PBEsol run on rhombohedral ErCuO3 (erbium copper oxide) (space group R-3c) (remark: not the ground state) finished: V/N = 10.4 Å3/atom
PBEsol run on tetragonal intermetallic TaNb4Mo5 (space group P4/mmm) finished: V/N = 16.3 Å3/atom
r2SCAN run on scheelite-type PbWO4 (space group I41/a), +1% uniaxial strain along [001] finished: V/N = 15.2 Å3/atom [measured: unstrained PbWO4 (I41/a): volume 14.81 Å³/atom (290 K, diffraction)]
MACE-MPA-0 (machine-learned potential) run on orthorhombic intermetallic Sc2AgZn (space group Pmma), (001)-plane biaxial strain: +0.5% finished: V/N = 19.7 Å3/atom
BEEF-vdW run on tetragonal intermetallic ZrTa2Fe3 (space group P4/mmm), ferromagnetic (100) planes stacked antiferromagnetically finished: V/N = 15.0 Å3/atom
PBEsol run on Ag3VSe4 (space group Imm2) finished: V/N = 24.3 Å3/atom
MACE-MPA-0 (machine-learned potential) run on hexagonal vanadium digermanide (VGe2) (space group P6_222), (11-20)-plane biaxial strain: +2.4% finished: V/N = 15.1 Å3/atom
r2SCAN+D3(BJ) run on triclinic C14H12O8S4 (space group P-1) finished: V/N = 11.1 Å3/atom [measured: volume 11.43 Å³/atom (100 K, diffraction)]
PBEsol run on monoclinic Zr5VC6 (zirconium vanadium carbide) (space group C2/m), (001)-plane biaxial strain: -1.5% finished: V/N = 11.8 Å3/atom
PET-OMAD-S (machine-learned potential) run on orthorhombic PbCd2STe2 (space group Imm2), (001)-plane biaxial strain: +1% finished: V/N = 34.3 Å3/atom
r2SCAN run on stannite Cu2HgGeS4 (space group I-42m), (110)-plane biaxial strain: -1% finished: V/N = 19.7 Å3/atom [measured: unstrained Cu2HgGeS4 (I-42m): volume 19.84 Å³/atom (diffraction)]
vdW-DF2 run on orthorhombic CaPbAg4Ge2S8 (space group P222) (remark: doubtful: it relaxed to a cell whose proportions differ from the given one's by over 8%) finished: V/N = 25.5 Å3/atom